Simulation summary

formula	symmetry	case	method	remark	volume [Å³ per atom]	observed
Ni₄GeSi	No. 26	-2.4% (100) biaxial strain	PBEsol	-	10.8	-
fcc Au	-	-	PBEsol+D3(BJ)	-	16.7	volume 16.88 Å³/atom (293 K, diffraction)
InBN₂	No. 156	-	PW91	-	10.9	-
NbPtNi	Imm2	-	LDA	-	13.9	-
1T-TiSe2	P-3m1	at 3 GPa	optB88-vdW	-	21.0	TiSe2 (P-3m1) at ambient pressure: volume 21.80 Å³/atom (diffraction)
InGaO3	R3c	-	LDA	-	10.8	InGaO3 (P63/mmc): volume 11.42 Å³/atom (diffraction)
Mn3TeO6	R-3	+1% uniaxial strain along [11-20]	PBEsol	-	12.1	unstrained Mn3TeO6 (R-3): volume 12.11 Å³/atom (293 K, diffraction)
4H-GeC	-	initial symmetry P63mc	PBEsol	-	11.9	-
FeB-type TiSi	No. 62	-0.8% uniaxial deformation along [010]	PBEsol	-	14.5	-
Au2O3	Fdd2	-	MACE-MPA-0 (machine-learned potential)	-	14.1	volume 12.95 Å³/atom (diffraction)
RuCo	No. 194	-	r2SCAN	-	12.5	-
Si₂C₃	No. 74	pressure: 6 GPa	MACE-MPA-0 (machine-learned potential)	doubtful: it relaxed to a cell whose proportions differ from the given one's by over 8%	9.0	-